How well do first-principles methods describe BiSCl (Pnma)?

Formation energy: calculated: PBE -0.68 eV/atom; r²SCAN+rVV10 -0.822 eV/atom; r2SCAN -0.779 eV/atom; optB86b-vdW -0.768 eV/atom | experiment: -208 kJ/mol, or -0.717 eV per atom (formation enthalpy, give or take 0.023, at 298 K, from decomposition pressures); -207.5 kJ/mol, or -0.7169 eV/atom (formation enthalpy, powder, 298 K, decomposition pressure measurements)
Band gap: calculated: r²SCAN+rVV10 2.15 eV; HSE06 2.68 eV; r2SCAN 2.26 eV; optB86b-vdW 1.86 eV; PBE 1.86 eV; DD-r²SCANH with spin-orbit coupling 2.08 eV; DD-RSH-CAM with spin-orbit coupling 2.11 eV | experiment: 1.89 eV (SbSI type); 1.9 eV (powder)
Volume: calculated: r²SCAN+rVV10 26.82 Å³/atom; optB86b-vdW 26.81 Å³/atom; r2SCAN 27.2 Å³/atom; PBE 29.96 Å³/atom | experiment: 25.79 Å³/atom (diffraction)
Density: calculated: PBE 5.11 g/cm³; r2SCAN 5.62 g/cm³; r²SCAN+rVV10 5.71 g/cm³; optB86b-vdW 5.71 g/cm³ | experiment: 6.04 g/cm³ (298 K, X-ray)